Computed values

crystal; space group; case; theory; remark; result; experiment
WCu2Zn; P4/mmm; -; r²SCAN; -; volume 13.0 Å³/atom; -
GdCoGe3; Cmmm; -; PET-OMat-S (machine-learned potential); -; lowest optical phonon at the zone centre (negative if imaginary) 27.79 cm⁻¹; -
anticotunnite Li2O; -; +0.75% axial strain in the [001] direction; PET-MAD-S 1.6+D3(BJ) (machine-learned potential); -; "energy relative to the unstrained cell 0.211 meV/atom; uniaxial stress, positive in tension 1.196 GPa"; -
SiO2; P6222; +2.4% axial strain in the [0001] direction; DFT-LDA; -; calculated smallest direct gap 5.515 eV; unstrained SiO2 (P42/mnm): optical gap = 8.75 eV (single crystal, 290 K, optical absorption threshold)
tetragonal perovskite BaTiO3; -; -; GGA-PBEsol; doubtful; longest distance from Ti to its first shell of neighbours 2.186 Å; -
UNi2Al3; P6/mmm; -; r²SCAN; not the ground state; "density of states within about 0.2 eV of the Fermi level 0.680 states/eV per atom; spin polarisation near the Fermi level 41.69 %; largest spin moment on one atom 2.264 μB"; -
Ru4CoCu3Al8; Amm2; -; optPBE-vdW; -; formation energy -0.52 eV/atom; -
CrAu3; P63/mmc; all spins aligned parallel; rMS-RPBEl; -; net magnetic moment 1.11 μB/atom; -
KSrSb; P4/nmm; -; HSE; -; volume 44.4 Å³/atom; -
Sc5Sb4S; I4/m; -; GGA-PBEsol; -; "elastic constant C33 176.7 GPa; elastic constant C44 27.72 GPa; Poisson's ratio (Hill average) 0.264; longitudinal speed of sound in a polycrystal 4.972 km/s; transverse speed of sound in a polycrystal 2.815 km/s; elastic Debye temperature 328.0 K"; -
Y2OsNiGe4; Amm2; -; r²SCAN; -; "density of states within about 0.2 eV of the Fermi level 0.509 states/eV per atom; shear modulus (Hill average) 24.95 GPa; Young's modulus (Hill average) 69.65 GPa; Poisson's ratio (Hill average) 0.396; longitudinal speed of sound in a polycrystal 4.250 km/s; transverse speed of sound in a polycrystal 1.765 km/s"; -
GaBN2; P3m1; (0001)-plane biaxial strain: +2%; MACE-MPA-0 (machine-learned potential); -; volume 9.0 Å³/atom; -